{"formula": "TaCo3", "sg": "P6_3/mmc", "xc": "EAM (force field)", "volume [Å³ per atom]": 12, "observed": "TaCo3 (Pm-3m): volume 12.36 Å³/atom (diffraction)"}
{"formula": "HfZr3Co4Ni4In4", "sg": "P-43m", "xc": "hybrid DFT (HSE06)", "calculated band gap [eV]": 0.0}